Calculated properties

VMo [P4/nmm], 4 + 4 superlattice
functional: DFT (PBEsol)
resistivity from phonons at 300 K (in the basal plane): 10.11 μΩ cm
resistivity from phonons at 300 K (along c): 14.13 μΩ cm
electron-phonon coupling constant λ: 0.537
electrons' mean free path at 300 K: 7.088 nm

SrCuIn2Ge [I4mm, #107], cell parameters taken from SrAuIn2Ge
functional: DFT (PBEsol)
resistivity from phonons at 300 K (in the basal plane): 11.52 μΩ cm
resistivity from phonons at 300 K (along c): 43.11 μΩ cm
electron-phonon coupling constant λ: 0.256
electrons' mean free path at 300 K: 16.39 nm

α-Al, uniaxial strain ∥ [111]: -2.4%
functional: DFT (r2SCAN)
remark: doubtful: the cell may not be fully relaxed
resistivity from phonons at 300 K (in the basal plane): 1.970 μΩ cm
resistivity from phonons at 300 K (along c): 2.104 μΩ cm
electron-phonon coupling constant λ: 0.359
electrons' mean free path at 300 K: 28.76 nm
experiment: unstrained Al (Fm-3m): resistivity = 2.65 μΩ cm (bulk metal), resistivity = 2.65 μΩ cm (polycrystal, 293 K, handbook value), electron–phonon coupling constant = 0.38 (by McMillan's formula, inverted McMillan formula from Tc and the Debye temperature)

delafossite PdCoO2, under an applied pressure of 7.5 GPa
functional: DFT (r2SCAN)
resistivity from phonons at 300 K (in the basal plane): 2.634 μΩ cm
resistivity from phonons at 300 K (along c): 997.0 μΩ cm
electron-phonon coupling constant λ: 0.054
electrons' mean free path at 300 K: 59.15 nm
experiment: PdCoO2 (R-3m) at ambient pressure: resistivity = 1070 μΩ cm (single crystal, along c, 300 K); PdCoO2 (R-3m) at ambient pressure: resistivity = 3.05 μΩ cm (in the basal plane, 295 K, ion-beam-patterned bars)

Hf4CN3 [P-3m1, #164], cell parameters taken from Nb4CN3
functional: DFT (PBEsol)
resistivity from phonons at 300 K (in the basal plane): 20.18 μΩ cm
resistivity from phonons at 300 K (along c): 8.922 μΩ cm
electron-phonon coupling constant λ: 0.388
electrons' mean free path at 300 K: 9.136 nm

YCo3B2 [P6/mmm, #191]
functional: DFT (r2SCAN)
resistivity from phonons at 300 K (in the basal plane): 58.81 μΩ cm
resistivity from phonons at 300 K (along c): 6.973 μΩ cm
electron-phonon coupling constant λ: 0.323
electrons' mean free path at 300 K: 6.696 nm

CaPdIn5 [P4/mmm, #123]
functional: DFT (r2SCAN)
resistivity from phonons at 300 K (in the basal plane): 12.06 μΩ cm
resistivity from phonons at 300 K (along c): 17.69 μΩ cm
electron-phonon coupling constant λ: 0.390
electrons' mean free path at 300 K: 11.51 nm

SrPd2Ga [R-3m, #166]
functional: DFT (r2SCAN)
resistivity from phonons at 300 K (in the basal plane): 8.566 μΩ cm
resistivity from phonons at 300 K (along c): 54.07 μΩ cm
electron-phonon coupling constant λ: 0.383
electrons' mean free path at 300 K: 9.983 nm

Ti2Rh [I4/mmm]
functional: DFT (r2SCAN)
resistivity from phonons at 300 K (in the basal plane): 8.214 μΩ cm
resistivity from phonons at 300 K (along c): 16.00 μΩ cm
electron-phonon coupling constant λ: 0.160
electrons' mean free path at 300 K: 15.77 nm

AlB2-type TiB2 [P6/mmm, #191]
functional: DFT (r2SCAN)
resistivity from phonons at 300 K (in the basal plane): 6.306 μΩ cm
resistivity from phonons at 300 K (along c): 7.960 μΩ cm
electron-phonon coupling constant λ: 0.119
electrons' mean free path at 300 K: 37.01 nm
experiment: resistivity = 7 μΩ cm, resistivity = 6.5 μΩ cm (single crystal, along c, 293 K)

ZrWGe [P-62m], on the lattice of TiWGe
functional: DFT (r2SCAN)
resistivity from phonons at 300 K (in the basal plane): 199.8 μΩ cm
resistivity from phonons at 300 K (along c): 43.53 μΩ cm
electron-phonon coupling constant λ: 0.937
electrons' mean free path at 300 K: 1.657 nm

Ca2AgY [P4mm]
functional: DFT (r2SCAN)
resistivity from phonons at 300 K (in the basal plane): 48.14 μΩ cm
resistivity from phonons at 300 K (along c): 28.94 μΩ cm
electron-phonon coupling constant λ: 0.350
electrons' mean free path at 300 K: 5.380 nm